{"formula": "N2SrTa", "sg": "P63/mmc", "xc": "phonons alone in PBEsol, at 300 K", "electron mean free path at room temperature [nm]": 3.3}
{"formula": "Ba2N2Zn", "sg": "I4/mmm", "xc": "r2SCAN meta-GGA", "ion-clamped dielectric constant (r²SCAN)": 6.44}
{"formula": "BiNa2Rb", "sg": "Pmmn", "xc": "HSE06 hybrid DFT", "theoretical smallest direct gap [eV]": 0.30}
{"formula": "Rb4UO5", "sg": "I4", "case": "temperature: 300", "xc": "Boltzmann equation in PET-OMat, on a structure that the potential relaxed and DFT didn't", "average lattice thermal conductivity at room temperature from the Boltzmann transport equation with a machine-learned potential [W/(m·K)]": 1.65, "lattice thermal conductivity along the most conductive direction at room temperature from the Boltzmann transport equation with a machine-learned potential [W/(m·K)]": 1.77, "lowest directional lattice thermal conductivity at room temperature from the Boltzmann transport equation with a machine-learning interatomic potential [W/(m·K)]": 1.41, "κph anisotropy ratio (max/min, 300 K, MLFF + BTE)": 1.25, "average isotopically pure lattice thermal conductivity at room temperature (BTE, machine-learning potential) [W/(m·K)]": 1.65, "mean ratio of phonon linewidth to phonon frequency at room temperature from the Boltzmann equation with MLIP force constants [%]": 5.4}
{"formula": "SrAuSiH", "sg": "P3m1", "xc": "r2SCAN meta-GGA", "E_f [eV atom⁻¹]": -0.6}
{"formula": "SrZnBi2", "sg": "I4/mmm", "xc": "r²SCAN+rVV10, from the optical spectrum", "free-carrier plasma energy [eV]": 4.07}
{"formula": "NaO3RbSi", "sg": "Cc", "xc": "r2SCAN meta-GGA", "E_f [eV atom⁻¹]": -2.5}
{"formula": "DyGa2Pt2", "sg": "P4/nmm", "xc": "r2SCAN meta-GGA", "remark": "4f moments left out", "magnetization M [μ_B/atom]": 0.0}
{"formula": "Al2BaPt2", "sg": "I4/mmm", "xc": "r2SCAN meta-GGA", "width of the photon-energy range with indefinite permittivity [eV]": 0.00, "chroma in the L*a*b* color space": 13, "L*": 87, "a* (redness/greenness)": -3, "CIE 1976 colour parameter b*": 12, "smallest eigenvalue of the plasma frequency tensor [eV]": 3.25}
{"formula": "Ba2HfO6Sn", "sg": "Fm-3m", "xc": "HSE06 hybrid DFT", "theoretical bandgap [eV]": 5.9}
{"formula": "Cs2S", "sg": "P-3m1", "xc": "r²SCAN+rVV10", "volume per atom [Å^3/atom]": 44, "measured": "Cs2S (Pnma): volume 39.93 Å³/atom (diffraction)"}
{"formula": "LuHI2", "sg": "R3m", "xc": "HSE06 hybrid DFT", "theoretical smallest direct gap [eV]": 4.06}
{"formula": "AsCl6Nb3", "sg": "P-6", "xc": "r²SCAN+rVV10", "volumetric mass density [g/cm^3]": 3.70, "cohesive energy (E_coh) [eV atom⁻¹]": 4.44}
{"formula": "KCu2F5", "sg": "Cmmm", "xc": "r2SCAN meta-GGA", "maximum local moment m_max [Bohr magnetons]": 0.72, "saturation magnetic polarisation Js [T]": 0.00, "energy gain of the FM state over the most stable alternative spin configuration [meV per magnetic atom]": -82}
{"formula": "Li3Na5Nb8O24", "sg": "R-3", "xc": "r2SCAN meta-GGA", "E_f [eV atom⁻¹]": -2.7}
{"formula": "Hg2SSe", "sg": "P-4m2", "xc": "scattering in proportion to the density of states in r²SCAN with spin-orbit coupling", "S (undoped, T = 300 K, τ⁻¹ ∝ DOS) [uV/K]": -76, "p-type Seebeck coefficient S (10²⁰ cm⁻³, 300 K, DOS-proportional scattering) [uV/K]": -67}
{"formula": "Ba8S16SiTi3", "sg": "Pm", "case": "gap: HSE06", "xc": "the Bethe-Salpeter equation (on r²SCAN's bands)", "S1 exciton binding energy (BSE) [eV]": 0.559, "splitting between the lowest singlet and the lowest bright exciton [meV]": 24, "offset above S1 of the lowest singlet exciton that is not optically dark [meV]": 0.000, "first bright exciton's total oscillator strength [per nm³]": 0.14, "first bright exciton's oscillator strength in its most strongly absorbed polarisation [per nm³]": 0.4, "singlet–triplet energy gap ΔEST [meV]": 179.3}
{"formula": "BRe2Ru", "sg": "C2/m", "xc": "time-dependent LDA", "main peak position of the TDDFT energy-loss function [eV]": 29.2}
{"formula": "Au2KLi3", "sg": "P4/nmm", "xc": "r2SCAN meta-GGA", "solar absorption efficiency of a flat surface [%]": 27, "−ε′/ε″ (555 nm)": 1.91, "power reflection coefficient at 555 nm [%]": 73, "visible light transmittance of a film 10 nm thick [%]": 57, "ΔR between polarizations at 555 nm [points]": 25}
{"formula": "F6I2W", "sg": "Fmmm", "xc": "r2SCAN meta-GGA", "spectral width of the transparent region above the lowest plasmon frequency [eV]": 1.77, "width of the photon-energy range with indefinite permittivity [eV]": 3.85, "chroma in the L*a*b* color space": 0.00, "L*": 66, "a* (redness/greenness)": 0.00, "CIE 1976 colour parameter b*": 0.00}
{"formula": "Cu2GaHo2Si", "sg": "P3m1", "xc": "r2SCAN meta-GGA", "lowest principal value of ρe-ph at room temperature from the r2SCAN functional [micro-ohm cm]": 40.09, "maximum-to-minimum directional resistivity ratio from the r²SCAN functional": 2, "Ziman resistivity ρe-ph at T = 77 K [micro-ohm cm]": 9.64, "r2SCAN phonon-limited TCR at room temperature [% per K]": 0.349, "r2SCAN Drude scattering time τ at room temperature [fs]": 8.8, "ħω_p (r²SCAN) [eV]": 3.40}
{"formula": "F3HgTl3", "sg": "Cm", "xc": "optB86b-vdW", "theoretical bandgap [eV]": 1.9}
{"formula": "anatase O2Ti", "sg": "I41/amd", "xc": "the Wannier-Mott model (on r²SCAN's masses and permittivity)", "Eb (Wannier-Mott) [eV]": 0.157, "Wannier-Mott exciton radius [Å]": 7.6}
{"formula": "Li2SnSb", "sg": "Fm-3m", "xc": "r2SCAN meta-GGA", "E_f [eV atom⁻¹]": -0.3}